{"compound": "C5H7N3O3", "space_group": "P21/c", "method": "rVV10", "lowest optical phonon at the zone centre (negative if imaginary) [cm⁻¹]": 28.20}
{"compound": "N", "space_group": "R-3c", "system": "at 1 GPa", "method": "HSE06+D3", "calculated smallest direct gap [eV]": 9.203, "observed": "N2 (Pa-3): optical gap 8.5 eV (film, 6 K, VUV absorption)"}
{"compound": "FeWP2", "space_group": "P-6m2", "method": "PBEsol+DMFT", "largest lasting moment of a d shell in the paramagnet [μB]": 0.355, "largest instantaneous moment of a d shell [μB]": 1.675, "mass enhancement of the quasiparticles": 1.277}
{"compound": "BaTiTe3", "space_group": "P3m1", "method": "GW (G0W0@PBE)", "calculated smallest direct gap [eV]": 0.928}
{"compound": "MgY2Ag", "space_group": "I-4m2", "method": "DFT (r2SCAN)", "density [g/cm³]": 4.984, "mean distance to the nearest neighbour [Å]": 3.075, "lattice constant a [Å]": 7.600, "lattice constant c [Å]": 14.30}
{"compound": "CdAlNO", "space_group": "Pmc21", "method": "DFT (PBEsol)", "hole mass (harmonic mean over directions) [m_e]": 1.053}
{"compound": "Cs2NbVS4", "space_group": "P-6m2", "method": "DFT (PBEsol)", "calculated band gap [eV]": 0.00}
{"compound": "CsKTeF6", "space_group": "P312", "system": "+2.4% [0001]/[11-20] shear strain", "method": "DFT (PBEsol)", "median energy of the optical transitions [eV]": 8.437, "energy relative to the unstrained cell [meV/atom]": 0.318, "shear stress [GPa]": 0.178}